Nb2Mo3 [C2/m] by r2SCAN -> shortest interatomic distance 2.743 Å
Mo3CrN4 [P-3m1], neutral point defect Va_Cr, periodic cell with 32 atoms by PBEsol -> average DOS within approximately ±0.4 eV of the Fermi level 0.432 states/eV per atom, DOS spin polarization near E_F -1.88 %, net spin magnetisation per cell 2.861 μ_B, maximum local spin moment 0.792 μ_B
(10-10)-oriented MgTe surface [P63mc], 8.0 Å thin film by vdW-DF-cx -> EA 3.48 eV
H2CrO2 [Cmc21], sheet, 2 layers by LDA+U (remark: not the ground state) -> ionization potential 3.45 eV
B1 PbSe by HSE06@PBE -> computed lowest direct bandgap 0.686 eV; vs measured: smallest direct gap = 0.29 eV (rocksalt, 300 K)
ZrN [P63/mmc], neutral point defect Va_N, periodic cell with 36 atoms by r2SCAN -> average DOS within approximately ±0.4 eV of the Fermi level 0.284 states/eV per atom
(001)-oriented PtCo2Si6 surface [Immm], 5.8 Å thin film by vdW-DF-cx -> electron work function 4.80 eV
B2NP [P3m1], neutral P-on-B antisite (4-fold site), 36-atom cell by PBE (remark: doubtful) -> net spin magnetisation per cell 0.206 μ_B, maximum local spin moment 0.016 μ_B
(11-20)-oriented Si2CGe surface [P3m1], 3.5 Å thin film by optB86b-vdW -> computed lowest direct bandgap 0.149 eV
hcp Ag [P63/mmc] by LDA -> volume 16.1 Å^3/atom; vs measured: volume = 17.81 Å³/atom (diffraction)
ordered Ga0.75Al0.25P [Amm2], neutral point defect Va_P (next to 4 Ga), periodic cell with 32 atoms by r2SCAN (remark: doubtful: the moment doesn't fit the electron count, so bands are partly filled on this k-mesh) -> net spin magnetisation per cell 0.665 μ_B, maximum local spin moment 0.063 μ_B
(11-20)-oriented ordered Cd0.5Hg0.5S surface [P3m1], 4.2 Å thin film by RPBE (remark: doubtful: it includes the strain energy of another functional's geometry) -> specific surface energy 0.09 J/m2
Pd2SiGe [P21], (001) surface, 16.1 Å film by PBE -> avg. NN distance r_NN 2.454 Å, film thickness t from the outermost nuclear positions 15.49 Å, shortest interatomic distance 2.355 Å
ordered W0.5Mo0.5SSe [P3m1], point defect Sb_Se (next to 3 W), on 1 of 8 sublattice sites by r²SCAN+rVV10 (remark: doubtful: the moment doesn't fit the electron count, so bands are partly filled on this k-mesh) -> net spin magnetisation per cell 0.875 μ_B, maximum local spin moment 0.113 μ_B
In3As2Sb [P3m1], neutral point defect Va_As (site 1 of 2), 24 atoms per supercell, pure elements as reference by LDA (remark: doubtful: it includes the strain energy of another functional's geometry) -> E_f 2.26 eV
NbC [P63/mmc], (10-10) surface, 5.4 Å film by PBE -> specific surface energy 2.38 J/m2; vs measured: NbC (Fm-3m): mean surface energy = 2.35 J/m²
CsP4F13 [I-4] by PBE -> computed maximum bandgap in the neighbourhood of the Fermi energy 4.611 eV, computed E_gap (HOMO-LUMO) 4.611 eV
TiNbCo4 [F-43m], neutral Co-on-Nb antisite, 24-atom cell, from the pure elements by PBEsol -> E_f 1.01 eV
orthorhombic MnP [Pnma], (100) surface, 5.2 Å film by PBE -> specific surface energy 2.37 J/m2
(10-10)-oriented MnSe surface [P63/mmc], 13.1 Å thin film by WC (remark: not the ground state; doubtful: it includes the strain energy of another functional's geometry) -> specific surface energy 0.60 J/m2
AgAlTe2 [I-42d], point defect Hg_Ag, doped with 12.5% mercury by r2SCAN (remark: doubtful: the moment doesn't fit the electron count, so bands are partly filled on this k-mesh) -> net spin magnetisation per cell 0.501 μ_B, maximum local spin moment 0.129 μ_B
ordered In0.6Al0.4P [Imm2] by LDA -> volume 22.8 Å^3/atom
Li3Ag [Fm-3m], (110) surface, 9.1 Å film by PBEsol -> electron work function 3.28 eV
Ti3Hf2C2N3 [R3m] by PBE -> length of lattice vector a 3.135 Å, unit-cell parameter c 38.04 Å
Al2Ga2P3As [Amm2] by PBEsol -> mass density 3.590 g/cm^3, avg. NN distance r_NN 2.373 Å, length of lattice vector a 3.897 Å, unit cell dimension b 7.792 Å, unit-cell parameter c 11.01 Å, average bond length from Al to its 4 closest atoms 2.386 Å
TaN, film with its surfaces parallel to the (11-20) planes, t ≈ 10 Å, outermost Ta atoms replaced with W by r2SCAN -> average DOS within approximately ±0.2 eV of the Fermi level 0.398 states/eV per atom
BPS4 [I-4], (100) surface, 7.9 Å film by PW91 -> EA 3.61 eV
wurtzite ZnO [P63mc], (10-10) surface, 8.4 Å film by PBEsol -> EA 4.85 eV; vs measured: electron affinity = 4.6 eV (single crystal, (10-10) face, sputtered and annealed, extrapolated to time zero after annealing, ARUPS)
ZnCdO2 [P-4m2] by SevenNet-0 (machine-learned potential) -> G_Hill 27.59 GPa, VRH Young's modulus 76.52 GPa, Hill-averaged Poisson ratio 0.387, polycrystalline longitudinal elastic wave velocity v_l 5.001 km s⁻¹, isotropic aggregate V_S 2.150 km s⁻¹, elastic Debye temperature θ_D 296.0 K
(11-20)-oriented WMoN surface [R3m], 5.7 Å thin film by PBEsol -> average DOS within approximately ±0.2 eV of the Fermi level 0.692 states/eV per atom
ordered Mg0.5Hg0.5O [C2] by MACE-MPA-0 (machine-learned potential) -> volume 15.0 Å^3/atom
Ca2InN [P21/m], point defect O_N, on 1 of 8 sublattice sites by PBE -> substitution energy -4.28 eV